Task: estimate the PBEsol result for rock-salt LaAs [Fm-3m] (+1% uniaxial strain along [111]).
Answer: theoretical bandgap energy 0.00 eV

Task: estimate the LDA result for hexagonal-diamond Ge (-2.4% (10-10) biaxial strain, out-of-plane dimension fixed).
Answer: theoretical bandgap energy 0.00 eV

Q: What does HSE06@PBE give for the lutetium gallium aluminum oxide LuGaAl2O6 [R3, No. 146]?
A: The theoretical bandgap energy is 5.61 eV.

Task: estimate the PBE result for the titanium vanadium niobium oxide TiV2NbO8 [C2/m, No. 12] (under biaxial strain of -0.5% in the (010) plane).
Answer: theoretical bandgap energy 0.00 eV

Q: What does HSE06 give for In4GaAs2Sb3 [I-4m2]?
A: The theoretical bandgap energy is 0.00 eV.

Q: What does HSE06@PBE give for the lanthanum lutetium aluminum oxide LaLuAl2O6 [P4/mmm, No. 123]?
A: The theoretical bandgap energy is 4.94 eV.

Q: What does HSE06@PBE give for the magnesium cadmium zinc oxide MgCdZn4O6 [P3m1, No. 156] (+1% uniaxial strain parallel to [1-100])?
A: The theoretical bandgap energy is 1.79 eV.

Q: What does PW91 give for a 2D slab of ordered Mg0.5Zn0.5Cl2?
A: The theoretical bandgap energy is 4.47 eV.

When BiI (C2/m) is measured, the band gap is 0.17 eV (roughly, a direct gap, at 80 K, by angle-resolved photoemission, on a single crystal).
Task: estimate the HSE06@PBE result for α-BiI.
Answer: theoretical bandgap energy 0.95 eV

Q: What does PW91 give for Ga5AlN6 [P3m1]?
A: The theoretical bandgap energy is 1.78 eV.

Task: estimate the PBEsol result for ZrTi7Si8 [Amm2] (-2.4% biaxial strain in the (100) plane).
Answer: theoretical bandgap energy 0.00 eV

Experimentally, In0.75Ga0.25P (P63mc) has a band gap of 1.6 eV (nanostructure, 10 K, photoluminescence assigned to band-to-band emission).
Q: What does PBE give for In3GaP4 [R3m] (on the lattice of In3GaAs4)?
A: The theoretical bandgap energy is 0.00 eV.

Task: estimate the LDA result for Li2GeS3 [Cmc21, No. 36].
Answer: theoretical bandgap energy 2.29 eV

Q: What does PBEsol give for Ru3Cu2NiAl6 intermetallic [Cmmm, No. 65] (-1.2% uniaxial strain parallel to [010])?
A: The theoretical bandgap energy is 0.00 eV.

Task: estimate the RPBE result for LaAu3InAl [P2/m].
Answer: theoretical bandgap energy 0.00 eV

Task: estimate the LDA (VWN) result for ordered BiTe0.5Se0.5 [P3m1, No. 156].
Answer: theoretical bandgap energy 0.00 eV

When unstrained H2O (ice, P63/mmc) is measured, the optical gap is 7.4 eV (ultraviolet absorption edge).
Task: estimate the HSE06@PBE result for ice VIII (H2O) (+1% (001) biaxial strain, out-of-plane dimension fixed).
Answer: theoretical bandgap energy 7.21 eV

When PbSnO3 (Fd-3m) is measured, the band gap is 2.8 eV (powder, UV-vis diffuse reflectance).
Task: estimate the vdW-DF-cx result for the lead tin oxide PbSnO3 [P4mm, No. 99].
Answer: theoretical bandgap energy 0.70 eV

Experiment gives BP (adamantine, F-43m) a band gap of 2.0 eV (300 K).
Task: estimate the HSE06@PBE result for wurtzite BP [P63mc, No. 186].
Answer: theoretical bandgap energy 1.80 eV

Q: What does r²SCAN give for LaPdGa6 [P4/mmm] (-3.6% biaxial strain in the (110) plane)?
A: The theoretical bandgap energy is 0.00 eV.

As measured, SbTaO4 (phase not stated) has a band gap of 3.7 eV (powder).
Q: What does r²SCAN give for SbTaO4 [Cmmm, No. 65]?
A: The theoretical bandgap energy is 0.95 eV.

Task: estimate the vdW-DF-cx result for the cesium sodium beryllium fluoride CsNaBeF4 [P63, No. 173].
Answer: theoretical bandgap energy 6.47 eV

Q: What does PBE give for ZrNb3Si2Ge2 [Pmm2] (+1.6% biaxial strain in the (001) plane)?
A: The theoretical bandgap energy is 0.00 eV.

Task: estimate the HSE06@PBE result for the indium gallium aluminum nitride In4GaAlN6 [Cm, No. 8] (+2% strain along [001], no Poisson relaxation).
Answer: theoretical bandgap energy 1.22 eV

Experiment gives unstrained BaSnS2 (monoclinic, P21/c) a band gap of 2.4 eV.
Q: What does PBE0 give for BaSnS2 [R-3m] (on the lattice of PbSnS2)?
A: The theoretical bandgap energy is 2.35 eV.

Q: What does r2SCANh give for 2H-CuInO2 [P63/mmc, No. 194]?
A: The theoretical bandgap energy is 1.45 eV.

Task: estimate the PBE0@PBE result for In2Ga2SSe3 [P3m1, No. 156] (under biaxial strain of +1% in the (0001) plane).
Answer: theoretical bandgap energy 1.35 eV

Experiment gives Si3N4 (Fd-3m) a band gap of 4.8 eV (c (cubic)).
Q: What does PBEsol give for gamma-Si3N4 [Fd-3m]?
A: The theoretical bandgap energy is 3.17 eV.

In the lab, OsAsS (P21/c) shows an optical gap of 1.3 eV (298 K, approximate, diffuse reflectance).
Q: What does PW91 give for osarsite (OsAsS)?
A: The theoretical bandgap energy is 1.24 eV.

Task: estimate the GFN1-xTB (tight binding) result for Ge3Si5 [Pmm2] (+1.5% biaxial strain in the (001) plane).
Answer: theoretical bandgap energy 0.25 eV

Q: What does GW (G0W0@PBEsol) give for ordered Hf0.5Zr0.5O2 [Cmmm, No. 65] (+3% uniaxial strain parallel to [001])?
A: The theoretical bandgap energy is 5.20 eV.

As measured, unstrained GaP0.5As0.5 (alloy, F-43m) has a band gap of 2.0 eV (300 K).
Task: estimate the LDA result for ordered GaP0.5As0.5 [P3m1, No. 156] (cell parameters taken from Al2PAs).
Answer: theoretical bandgap energy 0.81 eV